Simulation summary

We ran LDA on LaP2Y (P4/mmm) and found that its energy of formation is -1.59 eV/atom.

We ran LDA on As2GeSn (I-42d) and found that its volume is 23.2 Å³/atom.

When CaCs2F2H2 (I4/mmm) is calculated with r²SCAN, the hole mass (harmonic mean over directions) is 1.351 m_e.

We ran r²SCAN on B2PSb (R3m) and found that its volume is 14.8 Å³/atom.

We ran MACE-MPA-0+D3(BJ) (machine-learned potential) on half-Heusler HfPdSn (0.5 GPa) and found that its volume is 20.8 Å³/atom. When HfPdSn (F-43m) at ambient pressure is measured, the volume is 20.83 Å³/atom (diffraction).

When CaBr3 (P-1) is calculated with PBEsol, the calculated smallest direct gap is 2.242 eV.

When CGeTa2 (R3m) is calculated with PET-OMat-S (machine-learned potential), the volume is 14.2 Å³/atom.

We ran vdW-DF2 on rock-salt PbSe (Fm-3m) (-2.4% biaxial strain in the (110) plane) and found that its energy relative to the unstrained cell is 9.817 meV/atom and its mean in-plane stress, positive in tension is -2.049 GPa.

When LiSrP (P-6m2) (+2.4% biaxial strain in the (11-20) plane) is calculated with mBJ, the calculated smallest direct gap is 1.861 eV.

When GaHf5N4 (I4/m) (6 GPa) is calculated with r²SCAN, the lattice constant a is 7.373 Å, the lattice constant c is 4.700 Å, the density is 13.23 g/cm³, the mean distance to the nearest neighbour is 2.233 Å and the mean distance from the Ga site to its 6 nearest neighbours is 2.446 Å.

When Al8Pd3Pt (Pm-3m) is calculated with HSE06 (remark: doubtful: it includes the strain energy of another functional's geometry), the energy of formation is -0.79 eV/atom.

We ran GFN1-xTB (tight binding) on B2NP (P-4m2) ((110)-plane biaxial strain: -3%) (remark: without LO-TO splitting) and found that its top optical phonon is 982 cm-1.

We ran r²SCAN on GeLi2S2Se2Sr (C2) ((001)-plane biaxial strain: +1%) and found that its static permittivity is 9.9.

We ran TASK on Mg4ZnS5 (I-4m2) and found that its calculated band gap is 4.99 eV.

When Lu3InGaN5 (Imm2) is calculated with PBEsol, the volume is 12.3 Å³/atom.

We ran PBEsol on Al2CaSe2Te2 (Pnc2) and found that its bulk modulus is 32 GPa.

When caesium hexafluorohafnate (Cs2HfF6) (P-3m1) is calculated with r²SCAN, the calculated smallest direct gap is 8.281 eV.

When Cd2S2TeZn (I-4m2) is calculated with M06-2X, the calculated band gap is 3.72 eV.

We ran PBEsol+DMFT on MoPt3 (P4/mmm) and found that its largest lasting moment of a d shell in the paramagnet is 0.137 μB, its largest instantaneous moment of a d shell is 1.769 μB and its mass enhancement of the quasiparticles is 1.049.

When ScAlN2 (P3m1) (-1.6% biaxial strain in the (0001) plane) is calculated with RS-DDH, the calculated band gap is 4.37 eV.

When C40 VSi2 (P6222) (+1.2% uniaxial strain along [11-20]) is calculated with CHGNet 0.3.0 (machine-learned potential), the lowest optical phonon at the zone centre (negative if imaginary) is 79.97 cm⁻¹.

When AuMoPt2 (P4/mmm) is calculated with HSE06, the energy of formation is -0.25 eV/atom.

We ran r²SCAN on AsIrSe (P2_13) and found that its density is 10.79 g/cm³, its mean distance to the nearest neighbour is 2.449 Å, its lattice constant a is 5.972 Å and its mean distance from As to its 4 nearest neighbours is 2.456 Å. In the lab, AsIrSe (pyrite-type derivative) shows a density of 10.97 g/cm³ (298 K, X-ray density).

We ran r²SCAN on BrCa4ClH6 (C2/m) and found that its shortest distance from Ca to its first shell of neighbours is 2.224 Å and its longest distance from Ca to its first shell of neighbours is 2.648 Å.